(001) pyrite-type germanium oxide surface, film thickness 9.5 Å
functional: r2SCAN meta-GGA
calculated smallest direct gap: 2.530 eV
experiment: bulk GeO2 (rutile, P42/mnm): band gap = 4.6 eV (single crystal, spectroscopic ellipsometry)

orthorhombic ordered In0.6Al0.4As0.4Sb0.6 (Imm2)
functional: GGA-PBE
formation energy: -0.19 eV/atom

trigonal Si5C3 (P3m1)
functional: TPSS
calculated band gap: 0.00 eV

orthorhombic SiSe2 (Ibam), neutral Se vacancy, 36-atom cell
functional: DFT-LDA
calculated widest gap near the Fermi level: 1.546 eV
calculated gap between filled and empty levels: 1.546 eV
experiment: undoped SiSe2 (phase not stated): band gap = 2.4 eV

monoclinic Ga3NAs2 (Cm)
functional: PET-OMAD-S (machine-learned potential)
formation energy: -0.19 eV/atom

(010) monoclinic GST-225 surface (Cm), film thickness 12.2 Å
functional: GGA-PBEsol
remark: doubtful: it includes the strain energy of another functional's geometry
surface energy: 0.27 J/m2

hexagonal Ti3Se4 (P63/m), point defect S_Se (4-fold site), substituted fraction x = 1/16
functional: r2SCAN meta-GGA
density of states within about 0.4 eV of the Fermi level: 0.595 states/eV per atom

rhombohedral Ga2GeSe (R3m), point defect Zn_Ga (next to 3 Ge and 1 Se), substituted fraction x = 1/32
functional: r²SCAN+rVV10
density of states within about 0.4 eV of the Fermi level: 0.138 states/eV per atom

FeNiSi4 (R-3m), Co substituting for Fe, 1 in 4
functional: GGA-PBE
density of states within about 0.4 eV of the Fermi level: 0.364 states/eV per atom

ordered Hf0.5Zr0.5PtSe4, two-dimensional (2D) nanosheet
functional: GGA-PBE
ionization potential: 5.51 eV

orthorhombic ordered In0.625Ga0.25Al0.125Sb (Amm2), point defect Ga_Sb^× (next to 2 Ga and 2 In), 32-atom host supercell, chemical potentials taken from the elemental phases
functional: MACE-MPA-0+D3(BJ) (machine-learned potential)
formation energy: 0.70 eV

C49 zirconium disilicide, point defect V_Si^× (next to 4 Si and 4 Zr), supercell of 54 atoms
functional: r2SCAN meta-GGA
density of states within about 0.4 eV of the Fermi level: 0.209 states/eV per atom